zinc-blende GaP (space group F4̄3m, No. 216)
functional: PBEsol+D3(BJ)
remark: without LO-TO splitting
highest phonon wavenumber at q = 0 (without LO–TO splitting): 373 cm^-1
measured: highest zone-centre phonon 367 cm⁻¹ (zinc blende, Raman spectroscopy)

AlNbO₄ (space group Cmmm, No. 65), ε = +3% along [001], all other strain components zero
functional: GGA-PBE
remark: without LO-TO splitting
highest phonon wavenumber at q = 0 (without LO–TO splitting): 785 cm^-1

InGa₃AlAs₅ (space group Imm2, No. 44)
functional: SevenNet-0 (machine-learned potential)
remark: without LO-TO splitting
highest phonon wavenumber at q = 0 (without LO–TO splitting): 320 cm^-1

rock-salt HfN (space group Fm3̄m, No. 225)
functional: SCAN
remark: without LO-TO splitting
highest phonon wavenumber at q = 0 (without LO–TO splitting): 497 cm^-1

InGaNAs (space group R3m, No. 160)
functional: LDA
remark: without LO-TO splitting
highest phonon wavenumber at q = 0 (without LO–TO splitting): 488 cm^-1

hcp Co
functional: WC
remark: without LO-TO splitting
highest phonon wavenumber at q = 0 (without LO–TO splitting): 243 cm^-1

fluorite-type AuGa₂
functional: PBE+D3
remark: without LO-TO splitting
highest phonon wavenumber at q = 0 (without LO–TO splitting): 153 cm^-1

rock-salt SiC (space group Fm3̄m, No. 225)
functional: GGA-PBEsol
remark: without LO-TO splitting
highest phonon wavenumber at q = 0 (without LO–TO splitting): 422 cm^-1
measured: SiC (3-layer polytype, F-43m): highest zone-centre phonon 795 cm⁻¹ (Raman)